crystal, symmetry, measured, functional, energy of formation [eV/atom]
K₂C₂O₄, "Cmmm, #65", "K2C2O4 (Pbam): formation enthalpy -1347 kJ/mol (powder, 298.15 K, solution calorimetry)", r2SCAN, -1.67
BaAgInBi, "Cmcm, #63", -, r2SCAN, -0.53
KYPd₂P₂, "P6₃/mmc, #194", -, r2SCAN, -0.97
trigonal SbI₃, -, "formation enthalpy -100.4 kJ/mol, or -0.2601 eV/atom (298 K)", r2SCAN+rVV10, -0.37
sulvanite Cu₃VS₄, -, -, r2SCAN, -0.72
ZnSe₉, "C2, #5", -, r2SCAN+rVV10, -0.11
Li4P, I41/amd, -, r2SCAN, -0.48
CuPt-ordered GaAlAs₂, "R3m, #160", -, optB86b-vdW, -0.42